Simulation summary

SnSb2Te4 (space group R-3m)
functional: DFT (PBE)
remark: doubtful: the gap is so narrow that the bands may be crossed or inverted
calculated band gap: 0.1 eV

orthorhombic GeSi$_5$ (100) (space group Imm2, #44), H-passivated thin film, t = 7.8 Å
functional: GLLB-SC
calculated band gap: 1.9 eV

rhombohedral GaBSb$_2$ (space group R3m, #160)
functional: MS2
calculated band gap: 0.0 eV

HgSiCSe (space group R3m), sheet, 3 layers
functional: PBE+D3(BJ)
calculated band gap: 0.0 eV

trigonal In$_3$PAsSb (space group P3m1, #156)
functional: HSEsol
calculated band gap: 0.0 eV

RuIrSi2 (space group P4/mmm), (110) surface, 10.5 Å film
functional: DFT (PBEsol)
calculated band gap: 0.0 eV

monoclinic ordered SnS$_{1.5}$Se$_{0.5}$ (space group Cm, #8)
functional: DFT-LDA
calculated band gap: 1.0 eV

alpha-Li$_3$N (10$\bar{1}$0), 12.5 Å thick
functional: HSE06@PBE
calculated band gap: 1.9 eV
experiment: bulk Li3N (P6/mmm): band gap = 2.2 eV (300 K)

InS, sheet
functional: HSE06@PBE
calculated band gap: 2.4 eV

B2 MgAu (110), 11.5 Å thick
functional: DFT (PBEsol)
calculated band gap: 0.0 eV

tetragonal Ni$_2$B (100) (space group I4/mcm, #140), 9.9 Å thick
functional: DFT (PBE)
calculated band gap: 0.0 eV
experiment: bulk Ni2B (I4/mcm): band gap = 0 eV (metallic, no gap)

orthorhombic ordered Ga$_{0.2}$Al$_{0.8}$As (100) (space group Imm2, #44), 8.0 Å thick
functional: rSCAN
calculated band gap: 1.4 eV

AlB2-type HfB$_2$ (11$\bar{2}$0) (space group P6/mmm, #191), 7.8 Å thick
functional: DFT-LDA
calculated band gap: 0.0 eV
experiment: bulk HfB2 (P6/mmm): band gap = 0 eV (a metal, no gap)

MgLiP (space group P-62m), (10-10) surface, 11.3 Å film
functional: HSE06@PBE
calculated band gap: 1.3 eV
experiment: bulk MgLiP (cubic MgAgAs type (C1b, half-Heusler), F-43m): band gap = 2.3 eV (powder, 300 K, UV-Vis diffuse reflectance)

cubic CdO (001) (space group Fm$\bar{3}$m, #225), 21.5 Å thick
functional: r2SCAN meta-GGA
remark: doubtful: so small a gap may close between the k-points
calculated band gap: 0.1 eV
experiment: CdO (Fm-3m): optical gap = 2.3 eV (undoped)

wurtzite GaN (space group P63mc), (10-10) surface, 5.5 Å film
functional: r2SCAN meta-GGA
calculated band gap: 2.3 eV
experiment: bulk GaN (hexagonal, P63mc): band gap = 3.4 eV

CdSn5O6 (space group Pmm2), sheet, 2 layers
functional: r2SCAN+D3(BJ)
calculated band gap: 0.4 eV

tetragonal LaSi$_2$TaO$_8$ (100) (space group I$\bar{4}$m2, #119), 6.9 Å thick
functional: PBE0@PBE
calculated band gap: 5.8 eV

SnSi3Ge4 (space group P-43m)
functional: HSE06 hybrid DFT
calculated band gap: 0.8 eV

Ta2O5 (space group Pmmn), (010) surface, 13.0 Å film
functional: HSE06@PBE
calculated band gap: 2.9 eV
experiment: bulk Ta2O5 (phase not stated): band gap = 3.9 eV

cubic Na$_5$Ag$_3$Se$_4$ (space group P$\bar{4}$3m, #215)
functional: HSE03
calculated band gap: 1.4 eV

beta-PbO (space group Pbcm, #57)
functional: HSEsol
calculated band gap: 2.9 eV
experiment: band gap = 2.7 eV (orthorhombic, indirect)

rhombohedral MoS$_2$, sheet, number of layers: 2
functional: DFT-LDA
calculated band gap: 1.1 eV

bcc Bi
functional: PBE+D3
calculated band gap: 0.0 eV
experiment: Bi (phase not stated): band gap = 0.8 eV (monolayer, planar honeycomb bonded to SiC(0001), topologically nontrivial gap)